Computed values

DFT-LDA run on Ge4Te3Se, freestanding sheet finished: EA = 3.8 eV
DFT (PBEsol) run on MgCu2-type Al2Sc finished: cell volume per atom = 18 A^3/atom
r2SCAN+D3(BJ) run on AlB3N4 (Imm2), at 3 GPa (remark: doubtful) finished: orientationally averaged effective hole mass (harmonic average) = 1.139 m₀
SevenNet-0 (machine-learned potential) run on Mo3TaCo12 (R-3m) finished: formation energy per atom = -0.1 eV atom⁻¹
PET-OMat-S (machine-learned potential) run on W2CoNi (P4/mmm) (remark: not the ground state) finished: minimum optical phonon frequency ω_min at the Γ point (imaginary modes negative) = 97.68 1/cm
SCAN run on HgMg3O4 (No. 65), -2.25% biaxial strain in the (100) plane, other dimensions held finished: strain energy = 13.91 meV atom⁻¹, average in-plane normal stress (+ tensile, − compressive) = -9.206 GPa
DFT (PBE) run on HfMgCaGe2 (No. 65) finished: formation energy per atom = -0.5 eV atom⁻¹
DFT (PBEsol) run on KCoF3 (P4/mmm), -3% uniaxial strain along [100] finished: length of lattice vector c = 4.087 angstrom, mass per unit volume = 3.993 g/cm3, mean distance to the closest neighbouring atom = 2.154 angstrom, shortest bond length from K to its first coordination sphere = 2.810 angstrom, maximum first-shell bond length around potassium = 2.881 angstrom, ⟨ε⊥⟩ = 1.055 %; vs measured: unstrained KCoF3 (cubic perovskite, Pm-3m): density = 3.821 g/cm³ (298 K, X-ray density)
PET-OMat-S (machine-learned potential) run on Al3PAs2 (No. 119) finished: isotropic shear modulus μ (Hill approximation) = 41.43 GPa, polycrystalline Young's modulus (Hill) = 104.2 GPa, single-crystal elastic constant C11 = 135.5 GPa, single-crystal elastic constant C12 = 27.56 GPa, single-crystal elastic constant C13 = 52.65 GPa, single-crystal elastic constant C33 = 109.6 GPa
DFT (PBE) run on cubic LaAlO3 (Pm-3m) finished: electron effective mass = 0.57 m₀
DFT (PBEsol) run on Mg6N2PSb (P4/mmm), -3.6% uniaxial strain along [110], other dimensions held finished: strain energy = 13.00 meV atom⁻¹, uniaxial stress σ (positive in tension) = -7.803 GPa
r2SCAN+D3(BJ) run on rocksalt CsCl (remark: without LO-TO splitting) finished: highest-frequency Γ mode without LO–TO splitting = 107 1/cm; vs measured: CsCl (Pm-3m): highest zone-centre phonon = 101 cm⁻¹ (film, far-infrared transmission)
DFT (PBEsol) run on Mg3CuO4 (Pm-3m) finished: electronic density of states near the Fermi level (within about 0.2 eV) = 0.170 states/eV per atom, isotropic shear modulus μ (Hill approximation) = 108.5 GPa, polycrystalline Young's modulus (Hill) = 269.1 GPa, single-crystal elastic constant C11 = 295.9 GPa, single-crystal elastic constant C12 = 110.4 GPa, single-crystal elastic constant C44 = 120.5 GPa
PET-MAD-S 1.6 (machine-learned potential) run on YW6P4Cl4 (P-1), -1.6% uniaxial strain along [010] finished: strain energy = 2.132 meV atom⁻¹, uniaxial stress σ (positive in tension) = -2.362 GPa
PET-OMAD-S (machine-learned potential) run on hexagonal-diamond Ge, +3% uniaxial strain along [11-20] (remark: without LO-TO splitting) finished: highest-frequency Γ mode without LO–TO splitting = 278 1/cm; vs measured: unstrained Ge (4-layer polytype, P63/mmc): highest zone-centre phonon = 299 cm⁻¹ (powder, Raman)
DFT (PBE) run on RuPtCoTi (No. 47) finished: formation energy per atom = -0.5 eV atom⁻¹